1. EuRh2Si2 (I4/mmm): GGA-PBE magnetization M 1.37 μB/atom [experiment: saturation moment per atom 1.4 μB (tetragonal, single crystal, in a saturating field, SQUID magnetisation)]
2. RbPd3S2 (C2/m): r2SCAN+rVV10 magnetization M 0.00 μB/atom